Simulation summary

Within r²SCAN, CdTiO3 (Pnma) is found to have a cell volume per atom of 11.0 Å³ per atom. Experiment gives CdTiO3 (Pna21) a volume of 11.03 Å³/atom (diffraction).
Within r²SCAN, In5Al7N7 (Cm) is found to have a cell volume per atom of 14.7 Å³ per atom.
Within r²SCAN, K2ZnB2O5 (C2/c) is found to have a cell volume per atom of 13.9 Å³ per atom.
ThMgAu2Al (P4/nmm) was studied in r²SCAN, where its cell volume per atom equals 21.3 Å³ per atom.
Within r²SCAN, Ca6SnTe7F42 (R3) is found to have a cell volume per atom of 18.3 Å³ per atom.
Within r²SCAN+rVV10, Co3CuGa4 (P4/mmm) is found to have a cell volume per atom of 11.9 Å³ per atom.
Within r²SCAN+rVV10, HfS3 (P21/m) is found to have a cell volume per atom of 20.4 Å³ per atom.
Ac6NiI10 (P-1) was studied in r²SCAN+rVV10, where its cell volume per atom equals 45.3 Å³ per atom.